Simulation summary

r2SCAN gives cubic IrRh3Fe4 in Im-3m, No. 229 an atomic volume of 13.4 Å³/atom.
HSE06 gives cubic Co2GeO4 in Fd-3m, No. 227 an atomic volume of 10.3 Å³/atom.
PBE predicts that rhombohedral Sn2Nb3Ta3 in R-3, No. 148 has an atomic volume of 18.8 Å³/atom.
r2SCAN gives orthorhombic SnGaIrEu in Amm2, No. 38 an atomic volume of 21.8 Å³/atom.
r2SCAN predicts that tetragonal CoScSi in P4/nmm, No. 129 has an atomic volume of 15.1 Å³/atom.
In the lab, Li7O2Br3 (I4/mmm) shows a volume of 14.66 Å³/atom (diffraction). r2SCAN gives Ruddlesden–Popper antiperovskite Li7O2Br3 an atomic volume of 13.9 Å³/atom.
In experiments on SrB2O4 (Pbcn), the volume is 12.26 Å³/atom (293 K, diffraction). r2SCAN gives SrB2O4 in I-4 an atomic volume of 10.3 Å³/atom.
In the lab, Ni2Ce (Fd-3m) shows a volume of 15.87 Å³/atom (diffraction). PBE predicts that orthorhombic Ni2Ce in Imma, No. 74 has an atomic volume of 17.2 Å³/atom.
r²SCAN+D4 gives rhombohedral BiSbTeSe2 in R3m, No. 160 an atomic volume of 30.2 Å³/atom.
r2SCAN predicts that tetragonal BaLiN in P42/mmc, No. 131 has an atomic volume of 20.6 Å³/atom.
As measured, Tm2S3 (R-3c) has a volume of 24.11 Å³/atom (diffraction). r2SCAN gives hexagonal Tm2S3 in P6322, No. 182 an atomic volume of 24.1 Å³/atom.
r²SCAN+rVV10 gives monoclinic Mn3Ni2Li3O8 in C2/m, No. 12 an atomic volume of 8.7 Å³/atom.